Simulation summary

PBE+D3(BJ) predicts that TiPt3SSe7 (Pm) (remark: doubtful: it relaxed to a cell whose proportions differ from the given one's by over 8%) has a cell volume per atom of 20.1 Å^3/atom.
DFT-PBEsol gives LiCaMg2 (P4/mmm) (+1.2% biaxial strain in the (001) plane) (remark: without LO-TO splitting) a highest Γ-point phonon frequency of 324 cm^-1.
DFT-PBEsol gives GaIn4As2Sb3 (Cm) (biaxial ε∥ = -0.75%, (100) plane) an E_strain of 1.035 meV atom⁻¹ and a mean biaxial stress (tension positive) of -0.701 GPa.
DFT-PBE predicts that BaSi2 (P6/mmm) has a cell volume per atom of 25.6 Å^3/atom. As measured, it has a volume of 26.87 Å³/atom (diffraction).
AM05 gives Pb9Si7 (Cm) a computed band gap of 0.00 eV.
DFT-PBE gives InAlP2 (P-4m2) (+2% uniaxial strain along [001]) an E_strain of 2.018 meV atom⁻¹ and a uniaxial stress (+ tensile, − compressive) of 1.390 GPa.
DFT-PBE gives zinc-blende GaAs (F-43m) (remark: without LO-TO splitting) a highest Γ-point phonon frequency of 253 cm^-1. Experiment gives it a highest zone-centre phonon of 269 cm⁻¹ (far-infrared ellipsometry).
DFT-PBEsol gives CaSrSb4O12 (P-31m) a cell volume per atom of 14.0 Å^3/atom.
DFT-PBEsol predicts that Cs2HgInBr6 (P4/mmm) has a formation energy of -1.27 eV/atom.
DFT (LDA) predicts that CuSiN2 (P-6m2) has a formation energy of -0.02 eV/atom.
PET-MAD-S 1.6+D3(BJ) (machine-learned potential) predicts that In2O3 (C2/m) has a cell volume per atom of 13.1 Å^3/atom. When In2O3 (R-3c) is measured, the volume is 12.61 Å³/atom (diffraction).
HSE06@PBE predicts that Ca4PSbO (Amm2) (ordering with Amm2 symmetry, 67% of pairs unlike) has a computed band gap of 1.88 eV.
DFT-PBEsol predicts that HfO2 (P42/nmc) (+0.8% uniaxial strain along [100]) has an E_strain of 0.479 meV atom⁻¹ and a uniaxial stress (+ tensile, − compressive) of 1.874 GPa.
HSE06@PBE gives ordered InSe0.5S0.5 (P-6m2) (biaxial ε∥ = +0.8%, (0001) plane) a computed min. direct gap of 1.047 eV.
WC predicts that a freestanding sheet of Sb2SeTe2 (remark: doubtful) has a valence band maximum below the vacuum level of 5.57 eV.
DFT-PBEsol predicts that zircon (ZrSiO4) (biaxial ε∥ = +0.75%, (001) plane) has a hole effective mass (harmonic mean over directions) of 2.190 m_0, an E_strain of 1.217 meV atom⁻¹ and a mean biaxial stress (tension positive) of 2.722 GPa.